{"compound": "TaNi2Si2", "space_group": "I4/mmm, No. 139", "method": "DFT (PBEsol)", "second-order elastic constant C33 [GPa]": 337.5, "second-order elastic constant C44 [GPa]": 90.72, "Poisson's ratio νH in the Hill approximation": 0.330, "longitudinal sound velocity vl (polycrystalline) [km/s]": 5.937, "transverse elastic wave velocity in the polycrystal [km/s]": 2.992, "ΘD (elastic) [K]": 429.4}
{"compound": "IrAl2", "space_group": "Fm-3m", "system": "+2% uniaxial strain along [111], other dimensions held", "method": "SCAN", "DOS near EF (about ±0.2 eV) [states/eV per atom]": 0.399, "average electron speed at the Fermi level [10⁵ m/s]": 8.811, "strain energy Es [meV atom⁻¹]": 4.930, "uniaxial stress (+ tensile, − compressive) [GPa]": 4.727}
{"compound": "Mg3CdSn2Se6", "space_group": "P4mm", "method": "r2SCAN+rVV10", "ΔHf [eV atom⁻¹]": -0.6}
{"compound": "ordered Cd0.8Zn0.2O", "space_group": "R3m, No. 160", "system": "at 8 GPa", "method": "r2SCAN meta-GGA", "lattice parameter a [Å]": 3.402, "cell length c [Å]": 43.54, "ρ_calc [g/cc]": 6.792, "mean NN distance [Å]": 2.080}
{"compound": "Li2InBS4", "space_group": "Aem2, No. 39", "method": "PET-MAD-S 1.6 (machine-learned potential)", "average volume per atom [Å³/atom]": 19}
{"compound": "C12H10N2Te2", "space_group": "P1, No. 1", "system": "at 3 GPa", "method": "r2SCAN+D3(BJ)", "remark": "without LO-TO splitting", "ω_max(Γ) [cm^-1]": 3158}
{"compound": "alpha-B2O3", "system": "relaxed from P3121", "method": "DFT (PBEsol)", "average volume per atom [Å³/atom]": 9, "experimental value": "volume = 9.05 Å³/atom (diffraction)"}
{"compound": "RhAlCu2", "space_group": "Pmm2, No. 25", "method": "MS-B86bl", "remark": "doubtful: it includes the strain energy of another functional's geometry", "ΔHf [eV atom⁻¹]": -0.3}
{"compound": "Bi3NbO7", "space_group": "C2221, No. 20", "system": "biaxial ε∥ = +2.4%, (010) plane", "method": "r2SCAN meta-GGA", "lattice parameter a [Å]": 8.074, "b-axis length [Å]": 10.69, "cell length c [Å]": 7.797, "ρ_calc [g/cc]": 8.212, "mean NN distance [Å]": 2.135, "shortest O nearest-neighbour distance [Å]": 1.901}
{"compound": "Mn3Fe3Pt2Ni2", "space_group": "P4mm", "system": "at 6 GPa", "method": "r2SCAN meta-GGA", "computed energy band gap [eV]": 0.0}
{"compound": "Hf3Pt2NiSi3", "space_group": "Imm2, No. 44", "method": "r2SCAN meta-GGA", "average volume per atom [Å³/atom]": 18}
{"compound": "AuRhGeS4", "space_group": "Imma", "system": "-1.5% biaxial strain in the (100) plane", "method": "DFT-LDA", "computed energy band gap [eV]": 0.3}